Computed values

Calculations on a Sn2GaLa6(10-10) slab (space group P-62m) (14.1 Å thick film) with HSE06 yield a calculated energy gap of 0.0 eV.

With PBEsol, we obtain for a ZnAuMg2Ba(100) slab (space group I4mm) (6.7 Å thick film) a surface energy σ of 0.7 J/m².

Calculations on Pt3MnSb8 (space group R-3) with PBEsol (remark: not the ground state) yield an elastic stiffness c13 of 74.55 GPa, an elastic stiffness c33 of 155.2 GPa, an elastic stiffness c44 of 57.93 GPa, a largest on-site spin moment of 2.801 Bohr magnetons, a Hill-averaged Poisson ratio of 0.291 and a polycrystalline P-wave velocity of 4.077 km s⁻¹.

With r2SCAN, we obtain for the (110) surface of Cu2SnS3 (space group Cmc21) (11.4 Å film) an IP of 5.2 eV. Experimentally, Cu2SnS3 (Cc) has an ionisation energy of 5.18 eV (powder, photoemission yield spectroscopy).

With LAK, we obtain for a RuSeTe(010) slab (space group P21/c) (12.3 Å thick film) an IP of 4.9 eV.

With r2SCAN, we obtain for the (110) surface of HfZr3NbN5 (space group I4mm) (6.8 Å film) (remark: doubtful: the cells may differ in a second way, such as a distortion that only some of them made, so their differences needn't come from the stated change) a density of electronic states g(E) within roughly 0.2 eV on either side of the Fermi level of 0.303 states/eV per atom.

With r2SCAN, we obtain for a neutral Nb vacancy (site 2 of 4) in ZrTaNb4N6 (space group P3m1) (48-atom cell) a mean radial displacement of the defect's first coordination shell (positive outward) of 0.045 Å and a largest displacement of a host atom of 0.089 Å.

With r2SCAN, we obtain for a neutral copper interstitial defect in Ga5InP6 (space group P-4m2) (simulation box of 24 atoms) a calculated max. energy gap near EF of 0.715 eV and a calculated HOMO-LUMO gap of 0.000 eV.

With r2SCAN, we obtain for an OsCs2O2Cl4(100) slab (space group I4/mmm) (10.8 Å thick film) an IP of 6.0 eV.

Calculations on a Pd8Si2S(110) slab (space group C2/m) (7.6 Å thick film) with r2SCAN (remark: doubtful: the cells may differ in a second way, such as a distortion that only some of them made, so their differences needn't come from the stated change) yield a density of electronic states g(E) within roughly 0.2 eV on either side of the Fermi level of 0.445 states/eV per atom.

Calculations on a neutral vacant tellurium site in CuTe2Se2 (space group P-1) (supercell size: 30 atoms, reference: pure elements) with PBEsol yield a defect formation enthalpy ΔHf of 0.6 eV.

Calculations on a NaCsTe(100) slab (space group P4/nmm) (10.5 Å thick film) with r2SCAN yield an electron affinity of 1.4 eV.

Calculations on the (11-20) surface of PdZnF6 (space group R-3) (5.0 Å film) with PBEsol yield an IP of 8.4 eV.

Calculations on a nanosheet of BaSeS (space group Cmcm) (2 ML) with HSE06+D3 yield a calculated energy gap of 2.1 eV.

With HSE06, we obtain for Pd4PtLa (space group Cmmm) a volume of 18 Å^3/atom.

With vdW-DF-C09, we obtain for a neutral vacant tin site (site 2 of 2) in Sn3Zr2Se10 (space group C2/m) (supercell size: 30 atoms, reference: pure elements) (remark: doubtful: it includes the strain energy of another functional's geometry) a defect formation enthalpy ΔHf of 3.0 eV.

With PET-OMat-S (machine-learned potential), we obtain for a neutral gallium-on-platinum antisite defect in Ga2Pt2Rh (space group P-3m1) (supercell size: 45 atoms, reference: pure elements) a defect formation enthalpy ΔHf of 1.2 eV.

Calculations on a substitutional molybdenum impurity at the hafnium site in Hf2PSe2 (space group R-3m) (sublattice concentration 1/14) with vdW-DF3-opt1 yield a density of electronic states g(E) within roughly 0.4 eV on either side of the Fermi level of 0.275 states/eV per atom.

With r2SCAN, we obtain for an Al4NiRh2Ir(10-10) slab (space group R-3m) (6.0 Å thick film) a density of electronic states g(E) within roughly 0.2 eV on either side of the Fermi level of 0.269 states/eV per atom.

With r2SCAN, we obtain for Sc6N5 (space group C2/m) an average nearest-neighbor distance around N (CN = 6) of 2.242 Å.

With HSE06, we obtain for Bi2Hg4KAs (space group P4/mmm) a density of electronic states g(E) within roughly 0.4 eV on either side of the Fermi level of 0.315 states/eV per atom.

With HSE06, we obtain for the (010) surface of AuGaSe2 (space group Pna21) (4.3 Å film) an average nearest-neighbor distance of 2.447 Å, a film thickness (nucleus to nucleus) of 2.486 Å and a shortest interatomic contact of 2.438 Å.

Calculations on a substitutional niobium impurity at the aluminum site (site 1 of 2) in D022 Al3Ta (space group I4/mmm) (sublattice concentration 1/27) with PBEsol yield a substitutional energy of 1.0 eV.

Calculations on a Bi2SnIn2Ca(010) slab (space group Pmc21) (10.7 Å thick film) with HSE06 yield a density of electronic states g(E) within roughly 0.2 eV on either side of the Fermi level of 0.272 states/eV per atom.